DFT results

Formula  Space group  System  Functional  Remark  Result  experiment
Fe3Ni  Cmmm  -  DFT (r2SCAN)  -  V/N 11.5 Å3/atom  -
Ir$_{3}$Os  Pm$\bar{3}$m, no. 221  -  DFT (r2SCAN)  -  computed bandgap 0.00 eV  -
In$_{4}$CdP$_{4}$S  R3m, no. 160  -  hybrid DFT (HSE06)  -  computed bandgap 1.25 eV  -
NbO$_{2}$F  Cc, no. 9  (110) surface plane  DFT (r2SCAN)  -  surface energy 0.76 J m-2  -
NdS$_{2}$  P2$_{1}$/c, no. 14  start: r²SCAN  GW (G0W0@r²SCAN)  4f levels left out  computed bandgap 1.39 eV  -
Nb$_{3}$B$_{4}$  Immm, no. 71  -  DFT (r2SCAN)  -  ΔE$_{f}$ -0.84 eV per atom  -
cubic perovskite TiPbO$_{3}$  -  -  r²SCAN+rVV10  -  V/N 12.1 Å3/atom  TiPbO3 (P4mm): volume = 12.63 Å³/atom (diffraction)
IrSnTe  P2$_{1}$/c, no. 14  -  DFT (r2SCAN)  -  shear modulus G 73 GPa; E-modulus 182 GPa  -
Pt$_{3}$Co$_{8}$  C2/m, no. 12  (112) surface plane  DFT (r2SCAN)  -  surface energy 2.08 J m-2  -
IrFe$_{8}$  I4/mmm, no. 139  -  r²SCAN+DMFT at 600 K with a fixed double counting, paramagnetic, with an assumed rate for phonons  -  DMFT resistivity in the paramagnetic state at 600 K 68 uOhm cm; paramagnetic-state thermoelectric power at 600 K from dynamical mean-field theory 0.0 uV/K  -
SnGa$_{4}$Sb$_{2}$Te  I$\bar{4}$, no. 82  -  hybrid DFT (HSE06)  -  computed lowest direct bandgap 0.58 eV; computed fundamental gap including spin–orbit effects 0.35 eV; crystal density 5.41 g/cm3; E$_{compound}$ − E$_{competing}$ phases 23 meV atom⁻¹  -
Au2InGa2  P-3m1  start: PBEsol  G0W0@PBEsol  -  PBEsol+G0W0 quasiparticle lifetime of electrons 2 eV above the Fermi level 11.6 fs; hot-electron inelastic scattering length at 2 eV by G0W0 starting from PBEsol 12.1 nm; inelastic lifetime τ of 2 eV holes from PBEsol-based G0W0 10.1 fs; hole inelastic mean free path at 2 eV (G0W0 on top of PBEsol) 10.0 nm; hot-electron inelastic scattering length at 5 eV by G0W0 starting from PBEsol 2.3 nm  -